DFT results

- InAgAuCu (space group F$\bar{4}$3m): r2SCAN E$_f$ -0.02 eV atom⁻¹
- MnKRbF$_6$ (space group F$\bar{4}$3m), spins up-up-down-down: PBEsol nearest-neighbor distance averaged over all atoms 2.067 Å
- beta-copper pyroarsenate, -0.8% uniaxial strain along [001]: LDA (remark: doubtful: the run may have ended in a false, metastable or unconverged electronic or spin state) DOS within ~0.4 eV of E$_F$ 0.395 states/eV per atom, largest on-site spin moment 0.002 μB
- ZnHg$_3$STe$_3$ (space group R3m): HSE06 length of lattice vector a 8.902 Å, cell length c 10.90 Å, density 7.208 g/cc, nearest-neighbor distance averaged over all atoms 2.592 Å, min. Hg–1NN distance 2.652 Å, longest center-to-vertex distance in the Hg coordination polyhedron 2.869 Å
- Al$_4$Co$_3$Pt (space group Im$\bar{3}$m): MACE-MPA-0 (machine-learned potential) lowest optical phonon frequency at Γ (imaginary shown as negative) 110.6 cm-1
- nickel titanate (space group R32): PBEsol (remark: not the ground state) largest on-site spin moment 1.493 μB; vs expt.: NiTiO3 (trigonal, R-3): ordered moment 2.2 μB (for Ni, 4.2 K)
- C54 TiGe2 (space group Fddd), +0.5% biaxial strain in the (010) plane: PET-OMAD-S (machine-learned potential) volume per atom 15.6 A^3/atom; vs expt.: unstrained TiGe2 (Fddd): volume 15.97 Å³/atom (diffraction)
- PtBaSi (space group P2$_1$3), on the lattice of BaRhSi: optB88-vdW DOS within ~0.4 eV of E$_F$ 0.300 states/eV per atom
- Sc$_2$SbSe (space group R$\bar{3}$m): HSE06 DOS within ~0.2 eV of E$_F$ 0.381 states/eV per atom, ⟨v$_F$⟩ 6.128 10⁵ m/s
- Ru$_2$La$_2$MgLiSi$_4$ (space group C222), -1.5% biaxial strain in the (001) plane: PBEsol+DMFT long-time d-shell moment in the paramagnet (maximum over sites) 0.164 μB, largest equal-time local magnetic moment of any d shell 1.470 μB, quasiparticle mass enhancement factor m*/m$_b$ 1.105
- AlIn$_3$As$_2$Sb$_2$ (space group P3m1): PBEsol E$_f$ -0.12 eV atom⁻¹
- WMo2Ni (space group P4/mmm): r2SCAN volume per atom 14.4 A^3/atom
- cerium fluorosulfide (space group P4/nmm), +1.5% biaxial strain in the (001) plane: PBEsol DOS spin polarization near E$_F$ 96.08 %, largest on-site spin moment 0.880 μB, energy relative to the unstrained structure 3.829 meV atom⁻¹, direction-averaged in-plane stress σ$_{ip}$ (positive for tension) 2.285 GPa
- C$_3$H$_7$NO$_2$Se (space group P2$_1$2$_1$2$_1$): r²SCAN+D3(BJ)-ATM E$_f$ -0.45 eV atom⁻¹
- LiC$_2$N$_3$ (space group Cmcm): r2SCAN (remark: doubtful) electron effective mass m* 1.06 m_e
- Rh$_3$Mn$_2$Ge (space group P$\bar{3}$m1), at 6 GPa: MACE-MPA-0 (machine-learned potential) C$_{44}$ 65.71 GPa, ν$_H$ 0.362, polycrystalline longitudinal sound velocity 5.805 km/s, transverse sound velocity v$_t$ of the polycrystalline aggregate 2.699 km/s, Debye temperature derived from elastic moduli 378.0 K
- PtNbSe$_2$Te$_2$ (space group P$\bar{3}$m1): r²SCAN+rVV10 DOS within ~0.2 eV of E$_F$ 0.401 states/eV per atom, arithmetic mean of the Voigt and Reuss shear moduli 25.82 GPa, Hill Young's modulus E$_H$ 63.72 GPa, C$_{11}$ 135.0 GPa, C$_{12}$ 38.52 GPa, C$_{13}$ 20.98 GPa
- Re$_2$TaSe$_4$Te$_2$ (space group P3m1): vdW-DF (remark: doubtful: it includes the strain energy of another functional's geometry) E$_f$ -0.02 eV atom⁻¹
- NbLa$_4$As$_2$Te (space group P2/m), on the lattice of La4SbAs2Te: HSE06 (remark: doubtful: the run may have ended in a false, metastable or unconverged electronic or spin state) DOS within ~0.2 eV of E$_F$ 0.599 states/eV per atom, arithmetic mean of the Voigt and Reuss shear moduli 21.92 GPa, Hill Young's modulus E$_H$ 57.42 GPa
- fluorite-type iron disilicide, +4.5% shear strain between [110] and [001]: PBEsol theoretical electronic band gap 0.00 eV; vs expt.: unstrained FeSi2 (β, Cmce): band gap 0.85 eV (direct)
- Ti$_5$ScN$_6$ (space group C2/m): r2SCAN DOS within ~0.4 eV of E$_F$ 0.381 states/eV per atom
- Mo3V (space group Cmcm): r2SCAN DOS within ~0.2 eV of E$_F$ 0.519 states/eV per atom
- Ni3Co4Ga (space group P4/mmm): PET-OMat-S (machine-learned potential) volume per atom 11.2 A^3/atom
- MnYCsCl$_6$ (space group P$\bar{3}$1m): PBEsol+DMFT long-time d-shell moment in the paramagnet (maximum over sites) 4.880 μB, largest equal-time local magnetic moment of any d shell 4.892 μB